First-principles data

crystal	space group	case	functional	remark	calculated direct band gap [eV]	experiment
ordered Mg$_{0.4}$Cd$_{0.6}$Te	Imm2	-	DFT-PBEsol	-	1.302	Mg0.4Cd0.6Te (alloy, F-43m): band gap 2.35 eV (film, 5 K)
ordered Ge$_{0.5}$Si$_{2.5}$N$_{4}$	I-4	-0.8% biaxial strain in the (001) plane	GFN1-xTB (tight binding)	-	3.964	-
ordered AgAl$_{0.5}$Ga$_{0.5}$Se$_{2}$	I-4	-	DFT-PBEsol	-	0.541	-
alpha-cristobalite silica	-	-	PBE0@PBE	-	8.089	SiO2 (P42/mnm): optical gap 8.75 eV (single crystal, 290 K, optical absorption threshold)
Ag$_{2}$CuClBr$_{2}$	P3m1	-	DFT-PBE	doubtful: the gap is so narrow that the bands may be crossed or inverted	0.103	-
KTaF6	P42/mcm	on the lattice of KBiF6	HSE06@PBE	-	8.979	-
ordered MoS$_{1.5}$Se$_{0.5}$	P3m1	+3% uniaxial strain along [1-100]	HSEsol	-	1.740	-
ordered InP$_{0.75}$As$_{0.25}$	Cm	-	HSE06@PBE	-	1.017	-
zinc-blende indium nitride	-	-	HSEsol	-	0.311	band gap 0.61 eV (zincblende, direct)
SiGe	Amm2	-1.2% biaxial strain in the (100) plane	GFN1-xTB (tight binding)	doubtful: the gap is so narrow that the bands may be crossed or inverted	0.178	-
Al4PAs2Sb	Pmm2	+2.4% uniaxial strain along [100]	HSE06@PBE	-	1.481	-
ordered In$_{0.5}$Ga$_{0.5}$N	Pmc2$_{1}$	+0.75% uniaxial strain along [010]	HSE06@PBE	-	1.547	In0.5Ga0.5N (alloy, wurtzite, P63mc): band gap 1.75 eV (film, 295 K, optical absorption)